Simulation summary

We ran GW (G0W0 from PBEsol) on HfGeO4 (space group P4/nbm) and found that its calculated electronic band gap is 6.0 eV.
When ordered ZnS0.5Se0.5 (space group P3m1) (ε_biax = -4.5% in the (0001) plane, all other strains zero) is calculated with PBE+D3, the orientationally averaged effective hole mass (harmonic average) is 0.335 m0.
We ran MACE-MPA-0 (machine-learned potential) on FeLaO3 (space group R-3c) and found that its mean atomic volume is 13 Å^3/atom. Experiment gives FeLaO3 (Pnma) a volume of 12.10 Å³/atom (50 K, diffraction).
We ran MACE-MPA-0 (machine-learned potential) on Ni5Pd3 (space group I4/mmm) and found that its lowest Γ-point phonon frequency excluding acoustic modes (imaginary reported as negative) is 71.51 1/cm.
We ran r2SCAN on gamma-N4Si3 (+0.75% (001) biaxial strain) and found that its calculated lowest direct band-gap energy E_dir is 3.891 eV. In experiments on unstrained N4Si3 (Fd-3m), the band gap is 5.05 eV.
We ran LDA on B2 CoFe (uniaxial strain ∥ [001]: +0.8%) and found that its mean atomic volume is 11 Å^3/atom. As measured, unstrained CoFe (Pm-3m) has a volume of 11.66 Å³/atom (diffraction).
We ran PBE+U on EuNi4Si2 (space group Pnma) and found that its ΔE_f is -0.4 eV atom⁻¹.
We ran PBEsol on HgSSeZn (space group R3m) (ε_biax = +3% in the (0001) plane, all other strains zero) (remark: doubtful: the gap is so narrow that the bands may be crossed or inverted) and found that its calculated electronic band gap is 0.1 eV.
When Y3GaP4 (space group Pm-3m) (on the lattice of Y3InP4) is calculated with PET-MAD-S 1.6 (machine-learned potential), the polycrystalline longitudinal sound velocity is 5.631 km s⁻¹, the shear sound speed (polycrystalline) is 3.224 km s⁻¹ and the Debye temperature Θ_D from the average sound velocity is 376.4 K.
We ran PBE on CNY2 (space group R-3m) and found that its ΔE_f is -0.8 eV atom⁻¹.
We ran rev-vdW-DF2 on CuGe2O6Pb3 (space group P4mm) and found that its highest spin moment of any atom is 0.078 μ_B.
When AlInPSb (space group Pmm2) (+2% (001) biaxial strain) is calculated with r2SCAN, the lowest Γ-point phonon frequency excluding acoustic modes (imaginary reported as negative) is 70.82 1/cm.
When O4ScTa (space group P-4m2) is calculated with GW (G0W0 from PBE), the calculated electronic band gap is 3.8 eV.
When Ge13Si (space group R3m) (+3% biaxial strain in the (10-10) plane) is calculated with Tersoff (force field), the energy relative to the unstrained structure is 20.93 meV/atom and the mean in-plane stress σ_∥ (positive = tensile) is 4.736 GPa.
We ran PBEsol on B2O6PbSi (space group R-3) and found that its ΔE_f is -2.3 eV atom⁻¹.
We ran rev-vdW-DF2 on PbZnBiCl (space group P-6m2) (+1% biaxial strain in the (0001) plane) (remark: doubtful) and found that its energy relative to the unstrained structure is 0.882 meV/atom.